Computed values

Tl3AsSe3 (space group R3m), P = 0.5 GPa by HSE03 (remark: without LO-TO splitting) → highest-frequency Γ mode without LO–TO splitting 247 cm-1
CdPbGeO4 (space group Pmc2_1), +0.8% biaxial strain parallel to (100) by MACE-MPA-0 (machine-learned potential) (remark: without LO-TO splitting) → highest-frequency Γ mode without LO–TO splitting 460 cm-1
OsTeSe (space group Pmn2_1) by DFT (PBEsol) (remark: without LO-TO splitting) → highest-frequency Γ mode without LO–TO splitting 266 cm-1
Ti4GaAlN2 (space group P-6m2) by PET-MAD-S 1.6 (machine-learned potential) (remark: without LO-TO splitting) → highest-frequency Γ mode without LO–TO splitting 589 cm-1
ZnSe (space group I4/m) by DFT (PBEsol) (remark: without LO-TO splitting) → highest-frequency Γ mode without LO–TO splitting 261 cm-1 [measured: ZnSe (zinc blende, F-43m): highest zone-centre phonon = 205 cm⁻¹ (powder, 300 K, Raman scattering)]
HfSeH2 (space group R-3m), -2% biaxial strain in the (0001) plane by r2SCAN+D3(BJ) (remark: without LO-TO splitting) → highest-frequency Γ mode without LO–TO splitting 1457 cm-1
OsGa3 (space group P4_2/mnm), -2.4% biaxial strain parallel to (001) by DFT (PBEsol) (remark: without LO-TO splitting) → highest-frequency Γ mode without LO–TO splitting 345 cm-1
In2Ga2As3Sb (space group P3m1), uniaxial [1-100] strain of +1.6%, laterally clamped by DFT (PBEsol) (remark: without LO-TO splitting) → highest-frequency Γ mode without LO–TO splitting 242 cm-1
Rb2InBiCl6 (space group R3) by DFT (r2SCAN) (remark: without LO-TO splitting) → highest-frequency Γ mode without LO–TO splitting 244 cm-1
GaAlAsSb (space group Pmc2_1), +1% biaxial strain parallel to (100) by PBEsol+D3(BJ) (remark: without LO-TO splitting) → highest-frequency Γ mode without LO–TO splitting 354 cm-1
CuZn3Te4 (space group P-43m) by DFT (PBEsol) (remark: without LO-TO splitting) → highest-frequency Γ mode without LO–TO splitting 188 cm-1
PdSb2 (space group Pnnm) by hybrid DFT (HSE06) (remark: without LO-TO splitting) → highest-frequency Γ mode without LO–TO splitting 211 cm-1